First-principles data

Cu2CdSiS2Te2 in Fmm2, no. 42; PET-OMAD-S+D3(BJ) (machine-learned potential); V/N: 21.9 Å^3/atom
Cr3OsS4 in P-1, no. 2; HISS; V/N: 13.8 Å^3/atom
ZnWS4 in C2/c, no. 15; r2SCAN+rVV10; V/N: 21.7 Å^3/atom
ScPdIn2 in C2/m, no. 12; r²SCAN; V/N: 20.2 Å^3/atom
chalcopyrite zinc germanium arsenide; HSE06; V/N: 22.7 Å^3/atom; vs experimental value: volume 22.40 Å³/atom (diffraction)
Nb2WS4Se2 in Cm, no. 8; rVV10; V/N: 20.4 Å^3/atom
Ti2RuPtBi2 in I-42d; PBEsol; V/N: 20.3 Å^3/atom
MgCu2SiTe4 in Pmn2_1, no. 31; PBEsol; V/N: 27.2 Å^3/atom
Cu3BiSe4 in Pmn2_1, no. 31; r²SCAN; V/N: 23.3 Å^3/atom
KMgSbBr4Cl2 in C2; HSE06; V/N: 33.8 Å^3/atom
Sb2Ga2STe4Se in Cm; r2SCAN+D3(BJ); V/N: 27.9 Å^3/atom
Sc3RhPd2Ga3 in P-62m, no. 189; PBEsol; V/N: 16.6 Å^3/atom
Mg4AsSe2I in I-4, no. 82; r²SCAN; V/N: 28.5 Å^3/atom
Cs2RuCl4Br2 in I4/mmm, no. 139; MACE-MPA-0 (machine-learned potential); V/N: 35.1 Å^3/atom
YCo2Ga2 in I4/mmm, no. 139; PBEsol; V/N: 15.6 Å^3/atom
Be2Si2PSbAs2 in P1, no. 1; r²SCAN; V/N: 19.7 Å^3/atom
PdNiIn2Bi in P3m1, no. 156; PBEsol; V/N: 20.2 Å^3/atom
CoAsTe in P2_13, no. 198; r²SCAN; V/N: 17.9 Å^3/atom
Sr2ScO3Cl in P4/nmm, no. 129; PBEsol; V/N: 16.5 Å^3/atom
PtCoNi2Si2 in P4mm, no. 99; r²SCAN; V/N: 11.9 Å^3/atom
RbNaHg2Br6 in R-3, no. 148; r²SCAN; V/N: 37.3 Å^3/atom
CrIr3 in Pm-3m; r²SCAN; V/N: 13.9 Å^3/atom
WNi2Si3 in Pmc2_1, no. 26; BLYP; V/N: 13.8 Å^3/atom
Sr2UCu2S5 in C2/m; PBEsol; V/N: 20.6 Å^3/atom
V6B3C in C2/m, no. 12; r²SCAN; V/N: 10.3 Å^3/atom
Pb4Sn2S2Te3Se in Cm, no. 8; PBEsol; V/N: 29.1 Å^3/atom
Ir4In3Sn3 in P2/m, no. 10; r2SCAN+rVV10; V/N: 19.2 Å^3/atom
AuAgSn2 in P21/m; r²SCAN; V/N: 22.2 Å^3/atom
Co4Pd3Pt3Ni2 in P1, no. 1; SevenNet-l3i5 (machine-learned potential); V/N: 13.4 Å^3/atom
SrNi2ZnF8 in Cmmm; PBEsol; V/N: 12.9 Å^3/atom
TaMo2B2 in P4/mbm; TM; V/N: 11.7 Å^3/atom
ZrNbTaAu2 in Cmcm, no. 63; PBEsol; V/N: 18.0 Å^3/atom